First-principles data

Task: estimate the r2SCAN meta-GGA result for CaYO(BO3) (Pnma).
Answer: formation energy -3.4 eV per atom

Q: What does r2SCAN meta-GGA give for Ti4GaN2 (Cmcm)?
A: The mass per unit volume is 5.56 g/cm^3, the signed distance to the hull of all other phases (positive above) is 31 meV/atom, the cohesive energy E_c is 5.83 eV per atom and the density of states at the Fermi level is 0.43 per eV per atom.

Measurements on Ni (Fm-3m) find a plasma energy of 4.88 eV (Drude fit by eye to infrared optical constants).
Task: estimate the r2SCAN, from the optical spectrum result for γ-Ni.
Answer: ħω_p (Drude) 7.79 eV

Q: What does HSE06 hybrid DFT give for monoclinic VO2 (P21/c, No. 14) (temperature: 300)?
A: The 4-phonon scattering normalised by total scattering for heat-transporting modes at 300 K (phonon Boltzmann equation, HSE06 hybrid DFT) is 8.4 % and the phonon mean free path at 50% cumulative lattice thermal conductivity at 300 K (BTE, HSE06) is 9.3 nm.

Task: estimate the r2SCAN+rVV10 result for CoSbTe (P2/m, No. 10).
Answer: average volume per atom 21 Å³ per atom

Task: estimate the r2SCAN meta-GGA result for the (10-12) face of PaPt2Al (P63/mmc, No. 194).
Answer: electron work function 3.7 eV

Experiment gives ZrRu (Pm-3m) a volume of 17.21 Å³/atom (diffraction).
Task: estimate the r2SCAN meta-GGA result for B2 ZrRu (Pm-3m).
Answer: average volume per atom 17 Å³ per atom

Q: What does r2SCAN meta-GGA give for Th3In2C (P4132, No. 213)?
A: The net spin moment is 0.0 μB/atom.

Task: estimate the r2SCAN+rVV10 result for In3AlSb4 (P-43m, No. 215).
Answer: formation energy -0.2 eV per atom

Task: estimate the DFT (PBEsol) result for MgTi4O8 (F-43m, No. 216).
Answer: formation energy -3.0 eV per atom

Q: What does vdW-DF3-opt2 give for BaZn2O3 (Immm)?
A: The formation energy is -2.0 eV per atom.

Task: estimate the r2SCAN+rVV10 result for Na6GaGe2 (R-3m, No. 166).
Answer: average volume per atom 25 Å³ per atom

Experiment gives TlI (Cmcm) an electronic permittivity of 7.7 (square of refractive index, labelled sodium D line).
Q: What does PBE0 give for cubic TlI?
A: The clamped-ion dielectric permittivity ε(∞) is 5.90, the min ω_opt(Γ) is 19 1/cm and the highest Γ-point phonon frequency including LO–TO splitting is 82 1/cm.

Q: What does r2SCAN meta-GGA give for In3GaTe4 (I-42m, No. 121)?
A: The net spin moment is 0.0 μB/atom.

Q: What does phonons alone in r2SCAN, at 300 K give for NiPd2Te2 (Ibam, No. 72)?
A: The electron mean free path λ at 300 K (r2SCAN) is 5.1 nm.

Task: estimate the HSE06 hybrid DFT result for Cs3Nd(PO4)2 (P21/m, No. 11) (remark: 4f levels left out).
Answer: calculated E_g 6.5 eV

Task: estimate the r2SCAN, from the Fermi surface result for Sc3RuC4 (Immm, No. 71).
Answer: average plasma frequency 2.85 eV

Task: estimate the PBE0 result for BaSr3O4 (Pm-3m, No. 221).
Answer: formation energy -2.7 eV per atom

Task: estimate the r2SCAN meta-GGA result for Ca2SnIrO6 (P21/c, No. 14).
Answer: net spin moment 0.0 μB/atom

Task: estimate the r2SCAN+rVV10 result for Cu2ZnGeTe3Se (Cm, No. 8).
Answer: average 400–700 nm optical absorption per particle volume for a small spherical nanoparticle in water 7.6 μm² per μm³

Q: What does r2SCAN's bands fitted to HSE06's (with spin-orbit coupling) give for CaV2O6 (Pbcn, No. 60)?
A: The SOC-included HSE06 gap of the input bands is 3.83 eV.

Q: What does r2SCAN's bands fitted to HSE06's (with spin-orbit coupling) give for Mg3CdTe4 (P-43m, No. 215)?
A: The SOC-included HSE06 gap of the input bands is 2.47 eV.

Q: What does r2SCAN meta-GGA give for AgCd2AlS4 (I-4, No. 82)?
A: The bulk modulus K is 65 GPa.

Q: What does HSE06 hybrid DFT give for Hg3Ti2O7 (Cmc21, No. 36)?
A: The calculated E_g is 2.1 eV.